Calculated properties

formula & symmetry & system & theory & remark & result & experiment \\
\hline
AgAuBaGa$_{2}$ & Imm2 & - & DFT-LDA & - & formation energy per atom -0.47 eV/atom & - \\
AsNb$_{4}$O$_{16}$Sb$_{3}$ & P1 & - & HSE06 hybrid DFT & doubtful & m$_{e}$* 2.07 m0 & - \\
FNa$_{2}$O$_{2}$Rh & P-3m1 & - & SOGGA11 & without LO-TO splitting & highest optical phonon frequency at Γ 490 cm⁻¹ & - \\
Cd$_{3}$Mg$_{2}$Se$_{2}$Te$_{3}$ & Imm2 & - & GGA-PBEsol & - & m$_{e}$* 0.11 m0 & - \\
Al$_{4}$As$_{2}$PSb & R3m & at 6 GPa & r2SCAN meta-GGA & without LO-TO splitting & highest optical phonon frequency at Γ 465 cm⁻¹ & - \\
ZrNb2Mo & P4/mmm & - & r2SCAN meta-GGA & - & basal-plane ρλ 6.287 10⁻¹⁶ Ω m²; out-of-plane (c-axis) ρλ product 9.575 10⁻¹⁶ Ω m² & - \\
α-Ga2O3 & R-3c & - & GGA-PBEsol & - & compression modulus 219 GPa & bulk modulus 220 GPa (powder, synchrotron X-ray diffraction in a diamond-anvil cell) \\
Ga3As2Sb & P31m & - & PET-OMat-S (machine-learned potential) & - & isotropic average of the lattice thermal conductivity tensor at 300 K 13.84 W m⁻¹ K⁻¹; phonon thermal conductivity perpendicular to the c-axis at 300 K 14.09 W m⁻¹ K⁻¹; phonon thermal conductivity along the c-axis at 300 K 13.35 W m⁻¹ K⁻¹; Tr(κ$_{L}$)/3 at 300 K with zero isotopic mass variance 14.04 W m⁻¹ K⁻¹ & - \\
FeHf$_{3}$Ru$_{2}$ & P4/mmm & - & r²SCAN+rVV10 & - & magnetic moment per atom 0.05 μB per atom & - \\
VP4 & C2/c & -2.4% biaxial strain in the (100) plane & HISS & - & V/N 14.7 Å³/atom & - \\
AsCd$_{4}$CsP$_{2}$ & P4/mmm & - & r2SCAN meta-GGA & - & formation energy per atom -0.32 eV/atom & - \\
CdHg4Se3Te2 & Imm2 & - & Stillinger-Weber (force field) & without LO-TO splitting & highest optical phonon frequency at Γ 232 cm⁻¹ & - \\